Task: estimate the PET-MAD-S 1.6 (machine-learned potential) result for PtSi2C2Sn (P3m1).
Answer: mean atomic volume 13.7 Å^3/atom

Task: estimate the Stillinger-Weber (force field) result for Hg2SeTe (P3m1).
Answer: mean atomic volume 30.8 Å^3/atom

Task: estimate the MACE-MPA-0 (machine-learned potential) result for SnSi2O6 (C222).
Answer: mean atomic volume 16.5 Å^3/atom

Task: estimate the DFT (PBE) result for AgCu5Sb2 (Amm2) (-1% biaxial strain in the (001) plane).
Answer: mean atomic volume 16.2 Å^3/atom

Task: estimate the DFT-LDA result for ZrCl4 (zirconium(IV) chloride) (P2/c) (at 6 GPa).
Answer: mean atomic volume 20.8 Å^3/atom
Experiment gives ZrCl4 (P2/c) at ambient pressure a volume of 27.82 Å³/atom (diffraction).

Task: estimate the rev-vdW-DF2 result for CoNiAsI (P3m1).
Answer: mean atomic volume 20.4 Å^3/atom

Task: estimate the DFT (PBEsol) result for HfZr4NbN6 (Cm) (+3% biaxial strain in the (001) plane).
Answer: mean atomic volume 12.0 Å^3/atom

Q: What does rev-vdW-DF2 give for NbTiSe2Te2 (P3m1)?
A: The mean atomic volume is 24.7 Å^3/atom.

Task: estimate the DFT (PBEsol) result for Cs2TiWBr6 (P-3m1).
Answer: mean atomic volume 29.6 Å^3/atom

Task: estimate the PBE+D3 result for 2H-silicon carbide (started as wurtzite).
Answer: mean atomic volume 10.4 Å^3/atom
Experiment gives it a volume of 10.34 Å³/atom (diffraction).

Q: What does MACE-MPA-0+D3(BJ) (machine-learned potential) give for wurtzite cuprous iodide (+0.8% uniaxial strain along [0001])?
A: The mean atomic volume is 26.7 Å^3/atom.
Experimentally, unstrained CuI (P63mc) has a volume of 28.51 Å³/atom (diffraction).

Task: estimate the DFT (PBE) result for HfSnSi2O8 (I-4m2) (-1.2% biaxial strain in the (001) plane).
Answer: mean atomic volume 10.8 Å^3/atom

Q: What does r2SCAN meta-GGA give for LuS (F-43m)?
A: The mean atomic volume is 26.0 Å^3/atom.
As measured, LuS (Fm-3m) has a volume of 18.85 Å³/atom (diffraction).

Task: estimate the r²SCAN+rVV10 result for BaHfTi2O7 (Imma) (at 16 GPa).
Answer: mean atomic volume 11.3 Å^3/atom

Q: What does r2SCAN meta-GGA give for IrPt3Si4 (Pm) (-1.2% biaxial strain in the (010) plane)?
A: The mean atomic volume is 14.7 Å^3/atom.

Q: What does SevenNet-0+D3(BJ) (machine-learned potential) give for CsKMgSe2 (P-4m2) (at 1.5 GPa)?
A: The mean atomic volume is 32.8 Å^3/atom.

Task: estimate the PET-OMat-S (machine-learned potential) result for SnSi4C5 (I-4m2) (at 5 GPa).
Answer: mean atomic volume 11.2 Å^3/atom

Q: What does SevenNet-0 (machine-learned potential) give for CaMg2Bi2 (P-3m1) (-1.5% uniaxial strain along [11-20])?
A: The mean atomic volume is 30.8 Å^3/atom.
As measured, unstrained CaMg2Bi2 (P-3m1) has a volume of 29.57 Å³/atom (173 K, diffraction).

Q: What does DFT (PBEsol) give for anatase TiO2 (I41/amd) (at 9 GPa)?
A: The mean atomic volume is 10.8 Å^3/atom.
Experimentally, TiO2 (I41/amd) at ambient pressure has a volume of 11.37 Å³/atom (298 K, diffraction).

Task: estimate the SCAN result for ZB indium(III) arsenide.
Answer: mean atomic volume 28.1 Å^3/atom
Measurements on it find a volume of 27.79 Å³/atom (diffraction).

Q: What does DFT (PBE) give for MgZn3S2Se2 (P3m1) (-1.5% uniaxial strain along [0001])?
A: The mean atomic volume is 22.4 Å^3/atom.

Q: What does DFT (PBE) give for GaN (gallium(III) nitride) (P-6m2)?
A: The mean atomic volume is 10.4 Å^3/atom.
Experiment gives GaN (P63mc) a volume of 11.52 Å³/atom (diffraction).

Q: What does Tersoff (force field) give for Ge3Si5 (Pmm2) (+1.5% biaxial strain in the (001) plane)?
A: The mean atomic volume is 21.3 Å^3/atom.

Q: What does PET-MAD-S 1.6 (machine-learned potential) give for PtPdSi2 (Pmn21) (+0.8% uniaxial strain along [100])?
A: The mean atomic volume is 14.9 Å^3/atom.

Q: What does MACE-MPA-0 (machine-learned potential) give for SiGe (Pm) (-1% uniaxial strain along [001])?
A: The mean atomic volume is 21.6 Å^3/atom.

Task: estimate the MACE-MPA-0+D3(BJ) (machine-learned potential) result for HgZn5S6 (P3m1).
Answer: mean atomic volume 20.5 Å^3/atom

Task: estimate the DFT (PBEsol) result for InAlN2 (Pmn21).
Answer: mean atomic volume 12.7 Å^3/atom

Q: What does PET-OMat-S (machine-learned potential) give for Co2SiGe (Pmc21) (+0.8% uniaxial strain along [100])?
A: The mean atomic volume is 12.5 Å^3/atom.

Task: estimate the GFN1-xTB (tight binding) result for SnGe (Pmna) (+1% biaxial strain in the (001) plane).
Answer: mean atomic volume 28.5 Å^3/atom

Task: estimate the PET-MAD-S 1.6 (machine-learned potential) result for AuCuGe2 (P-3m1) (+2% biaxial strain in the (10-10) plane).
Answer: mean atomic volume 17.5 Å^3/atom

Q: What does DFT-LDA give for Ga2InN3 (P-3m1)?
A: The mean atomic volume is 10.3 Å^3/atom.

Q: What does DFT (PBEsol) give for AgCrMn3O8 (C2/m)?
A: The mean atomic volume is 12.2 Å^3/atom.